Calculated properties

Q: What does DFT-PBE give for InGaZnO$_4$(11$\bar{2}$0) (R3m, rhombohedral) (6.7 Å film)?
A: The electron affinity (EA) is 4.80 eV.

Q: What does DFT-PBEsol give for the (010) surface of Sr2PdO3 (Immm) (7.9 Å film)?
A: The electron affinity (EA) is 3.32 eV.

Q: What does DFT-PBE give for Ca$_2$SnO$_4$(010) (Pbam, orthorhombic) (9.7 Å film)?
A: The electron affinity (EA) is 2.37 eV.

Task: estimate the r2SCAN+D3(BJ) result for Li$_2$ClF(110) (P4/mmm, tetragonal) (11.9 Å film) (remark: doubtful: the cells may differ in a second way, such as a distortion that only some of them made, so their differences needn't come from the stated change).
Answer: electron affinity (EA) 0.71 eV

Task: estimate the DFT-PBEsol result for orthorhombic BaI$_2$(001) (21.1 Å film).
Answer: electron affinity (EA) 2.36 eV

Q: What does DFT-PBEsol give for ordered Mg$_{0.2}$Cd$_{0.4}$Zn$_{0.4}$Te(11$\bar{2}$0) (R3m, rhombohedral) (4.5 Å film)?
A: The electron affinity (EA) is 3.21 eV.

Q: What does hybrid DFT (HSE06) give for a 2D sheet of ordered GaSe$_{0.5}$S$_{0.5}$ (remark: doubtful)?
A: The electron affinity (EA) is 3.31 eV.

Task: estimate the HSE06@PBE result for a 2D sheet of tungstenite (WS$_2$) (P6$_3$/mmc, hexagonal) (3 layers).
Answer: electron affinity (EA) 3.68 eV
As measured, WS2 (R3m) has an electron affinity of 3.62 eV (film, 1 layer, inverse photoemission with UPS).

Q: What does DFT (r2SCAN) give for the (110) surface of zinc-blende CdSe (F-43m) (8.7 Å film)?
A: The electron affinity (EA) is 4.22 eV.
Experiment gives CdSe (hexagonal, P63mc) an electron affinity of 4.95 eV.

Task: estimate the DFT (LDA) result for a 2D sheet of PbI$_2$.
Answer: electron affinity (EA) 3.80 eV

Task: estimate the HSE06@PBE result for a 2D sheet of BiTeI (P3m1, trigonal) (2 layers) (remark: doubtful).
Answer: electron affinity (EA) 3.77 eV

Task: estimate the DFT (LDA) result for rutile-type ZrO$_2$(001) (P4$_2$/mnm, tetragonal) (8.1 Å film).
Answer: electron affinity (EA) 2.51 eV
In experiments on ZrO2 (phase not stated), the electron affinity is 2.4 eV.